DFT results

| Compound | Space group | Case | Theory | Remark | Electron affinity [eV] | measured |
|---|---|---|---|---|---|---|
| ZrO2 | - | film with its surfaces parallel to the (100) planes, about 9 Å thick, with Ti for the outermost Zr | GGA-PBEsol | - | 4.30 | - |
| rutile SnO2(100) | P4_2/mnm | 7.2 Å film | GGA-PBEsol | - | 6.40 | SnO2 (P42/mnm): electron affinity = 4.8 eV |
| MgZn4O5 | I-4 | (100) surface, 7.2 Å film | r²SCAN | - | 4.47 | Zn0.8Mg0.2O (P63mc): electron affinity = 3.7 eV (film, UPS and UV-vis Tauc gap) |
| stishovite (SiO2) | P42/mnm | (100) surface, 4.2 Å film | HSE06@PBE | - | 3.75 | SiO2 (phase not stated): electron affinity = 0.9 eV |
| TiSiC2 | R3m | (11-20) surface, 6.3 Å film | GGA-PBE | - | 3.19 | - |
| příbramite (CuSbSe2) | Pnma | (010) surface, 8.1 Å film | GGA-PBE | - | 4.53 | CuSbSe2 (Pnma): electron affinity = 3.84 eV (hydrazine solution-processed film, from valence band edge plus gap) |
| ordered Sc0.25In0.5Al0.25N | - | film with its surfaces parallel to the (010) planes, about 8 Å thick (on the ordered crystal's own axes) | r²SCAN+SOC | - | 3.48 | - |
| ordered In0.8Ga0.2P0.8As0.2(010) | Cm | 8.2 Å film | PBE+D3(BJ) | - | 3.76 | - |
| ordered Ga0.5Al0.5P(100) | P-4m2 | 13.6 Å film | GGA-PBE | - | 4.46 | - |
| Ge2SSe | Pmc21 | sheet, 3 layers | HSE06@PBE | doubtful | 3.23 | - |
| beta-PbO | Pbcm | sheet, 2 layers | HSE06+D3(BJ) | - | 2.02 | - |
| Ta2O5 | Cmmm | (010) surface, 13.1 Å film | LAK | - | 4.32 | Ta2O5 (phase not stated): electron affinity = 3.3 eV |
| ordered Ga0.4Al0.6As(11-20) | Cm | 8.0 Å film | DFT-LDA | - | 4.35 | - |
| Ga2Se3 | P6122 | (0001) surface, 16.0 Å film | HSE06@PBE | - | 4.47 | - |
| Hg4ZnS5 | R3m | (11-20) surface, 8.3 Å film | GGA-PBE | - | 4.79 | - |
| hexagonal ZnS(10-10) | - | 6.7 Å film | GGA-PBEsol | - | 3.79 | ZnS (cubic, F-43m): electron affinity = 3.9 eV (298 K) |